DFT results

CsCl in Pm-3m, -1.5% biaxial strain in the (110) plane by PBE => ε(0) 9.5; vs observed: unstrained CsCl (Pm-3m): static permittivity 7.2 (table mostly at 300 K)
AgCu3O2 in R-3m, under an applied pressure of 8 GPa by PBEsol (remark: doubtful) => ε(0) 12.3
Al2NbO8Ta in Cm, -2% isotropic strain within the (001) plane by PBE => computed minimum direct energy gap 3.504 eV
Bi2CdSi in I-42d by PBEsol (remark: without LO-TO splitting) => top zone-centre optical mode 296 1/cm
Sn3GeO8 in C2/m, +1% biaxial strain in the (001) plane by rigid-ion Morse (force field) => average volume per atom 11.4 Å³ per atom
LiMnO2 in P2/c by PBE+U => highest spin moment of any atom 3.689 μ_B; vs observed: LiMnO2 (Pmmn): ordered moment 3.69 μB (for Mn, 11 K, neutron powder diffraction)
Li4TiO4 in Cmcm, +6.75% shear strain between [001] and [010] by LDA (remark: doubtful) => electron band mass 4.24 mₑ
HfSi in Cmmm, at the lattice parameters of TiSi by LAK => average Fermi velocity 7.123 10⁵ m/s
CrMo4N6Nb in P3m1 by PBE => electronic density of states near the Fermi level (within about 0.4 eV) 0.530 states/eV per atom, DOS spin polarization near EF 11.03 %, highest spin moment of any atom 1.303 μ_B
CdH2Li in P4/mmm, under an applied pressure of 5 GPa by LDA => average volume per atom 10.1 Å³ per atom
zinc-blende SZn, -1.5% isotropic strain within the (001) plane by HSE06@PBE => computed band gap 3.42 eV; vs observed: unstrained SZn (β, zincblende, F-43m): band gap 3.84 eV
CoMnNi3Pd3 in Pmm2 by SevenNet-l3i5 (machine-learned potential) => lowest optical-branch frequency at the BZ center (negative for an imaginary mode) 91.98 1/cm
alpha-SnO in P4/nmm, +1.5% biaxial strain in the (001) plane by rev-vdW-DF2 => average volume per atom 18.2 Å³ per atom; vs observed: unstrained SnO (P4/nmm): volume 18.13 Å³/atom (296 K, diffraction)
AuAlO2 in P3m1 by r²SCAN => heat of formation -1.52 eV per atom
RbCuMnN2 in P-4m2, at 1.5 GPa by PBE => average volume per atom 16.3 Å³ per atom
chalcopyrite CdGeP2 by WC => computed band gap 0.69 eV; vs observed: band gap 1.72 eV (chalcopyrite)